Within DFT-PBEsol, Rb$_{2}$SrB$_{3}$CN$_{2}$ [C2] is found to have a bulk elastic modulus of 39 GPa.
Pt$_{3}$Sn [P$\bar{6}$m2] was studied in DFT (r2SCAN), where its bulk elastic modulus equals 217 GPa.
Ca$_{4}$IrSn$_{12}$ [Im$\bar{3}$m] was studied in DFT (r2SCAN), where its bulk elastic modulus equals 55 GPa.
PaVSiO$_{7}$ [P2$_{1}$3] was studied in DFT (r2SCAN), where its bulk elastic modulus equals 102 GPa.
Within DFT (r2SCAN), La$_{2}$Ir$_{2}$O [Fd$\bar{3}$m] is found to have a bulk elastic modulus of 150 GPa.
Within DFT (r2SCAN), Ti2Ge [I4/mmm] is found to have a bulk elastic modulus of 130 GPa.
Sc$_{8}$Ag$_{4}$Ga$_{3}$Sn [P4/mmm] was studied in DFT (r2SCAN), where its bulk elastic modulus equals 87 GPa.
Within DFT (r2SCAN), AlSbO4 [Cmmm] is found to have a bulk elastic modulus of 226 GPa.
wolframite-type ScTaO$_{4}$ was studied in DFT (r2SCAN), where its bulk elastic modulus equals 190 GPa.
Within DFT (r2SCAN), Na2TcN [Immm] is found to have a bulk elastic modulus of 40 GPa.
Within r²SCAN+D4, Bi$_{3}$Sb$_{2}$I$_{2}$F$_{13}$ [Cc] is found to have a bulk elastic modulus of 24 GPa.
Within DFT (r2SCAN), NASICON-type NaTi$_{2}$(AsO$_{4}$)$_{3}$ is found to have a bulk elastic modulus of 101 GPa.
Within DFT (r2SCAN), Pd2AuTl [P4/mmm] is found to have a bulk elastic modulus of 138 GPa.
Within DFT (r2SCAN), Nb$_{11}$MnSi$_{24}$ [C222] is found to have a bulk elastic modulus of 175 GPa.
Within DFT (r2SCAN), Ti2Cd2O [P-3m1] is found to have a bulk elastic modulus of 117 GPa.
CdAl$_{2}$S$_{4}$ [Pnma] was studied in DFT (r2SCAN), where its bulk elastic modulus equals 39 GPa. As measured, CdAl2S4 (defect chalcopyrite, I-4) has a bulk modulus of 44.6 GPa (second-order Birch-Murnaghan fit, high-pressure X-ray diffraction).
B$_{13}$C$_{2}$ [R$\bar{3}$m] was studied in DFT (r2SCAN), where its bulk elastic modulus equals 229 GPa. As measured, B13C2 (R-3m) has a bulk modulus of 239 GPa (trigonal boron carbide, ordered, single crystal, 293 K, single-crystal XRD in diamond anvil cell).
TiV$_{2}$ZnC$_{2}$ [P6$_{3}$/mmc] was studied in DFT (r2SCAN), where its bulk elastic modulus equals 183 GPa.
K2La5In2Te6 [R-3m] was studied in r²SCAN+rVV10, where its bulk elastic modulus equals 37 GPa.
Within r²SCAN+rVV10, CaAl$_{2}$As$_{2}$ [P6$_{3}$/mmc] is found to have a bulk elastic modulus of 66 GPa.
ordered Sr0.5Ca0.5YCoRuSi2 [P2221, no. 17] was studied in DFT (r2SCAN), where its bulk elastic modulus equals 43 GPa.
CaI$_{2}$ [P$\bar{3}$m1] was studied in r²SCAN+rVV10, where its bulk elastic modulus equals 14 GPa.
Li$_{2}$Mn$_{2}$O$_{7}$ [C2/c] was studied in r²SCAN+rVV10, where its bulk elastic modulus equals 37 GPa.
CuZn$_{2}$Al [Pmm2] was studied in DFT (r2SCAN), where its bulk elastic modulus equals 112 GPa.
CuB2C8N8 [C2/m] was studied in r²SCAN+rVV10, where its bulk elastic modulus equals 22 GPa.
Pd12AuSb3 [P4/mmm] was studied in DFT (r2SCAN), where its bulk elastic modulus equals 161 GPa.
CsSc$_{10}$Hf$_{4}$Te$_{24}$ [C2/m] was studied in DFT-PBEsol, where its bulk elastic modulus equals 22 GPa.
Zr$_{2}$N$_{2}$Te [P2$_{1}$/m] was studied in r²SCAN+D4, where its bulk elastic modulus equals 109 GPa.
Na$_{2}$Ba$_{2}$(O$_{2}$)$_{3}$ [C2/m] was studied in DFT (r2SCAN), where its bulk elastic modulus equals 66 GPa.
CsSc4FeOsTe2 [P4/mmm] was studied in DFT (r2SCAN), where its bulk elastic modulus equals 41 GPa.
Ba$_{2}$Sc$_{5}$Al$_{3}$O$_{2}$ [I4/mmm] was studied in DFT-PBEsol, where its bulk elastic modulus equals 43 GPa.
Within DFT (r2SCAN), NaCuTe [I4$_{1}$md] is found to have a bulk elastic modulus of 41 GPa.